formula  space group  functional  result  expt.
MnCr(PO4)2  P21/m  r2SCAN+U  maximum local magnetic moment 3.28 μ_B; volume magnetization μ_0M 0.00 T; energy gain of the FM state over the most stable alternative spin configuration -5 meV per magnetic atom  -
rhombohedral Ra3Cr2S6  R-3c  r2SCAN  volume per atom 25 A^3/atom  -
geikielite (MgTiO3)  R-3  r2SCAN  volume per atom 10 A^3/atom  volume = 10.25 Å³/atom (diffraction)
tetragonal ordered ZnTe0.5Se0.5(112)  P-4m2  r2SCAN  surface energy per unit area 0.3 J/m²  -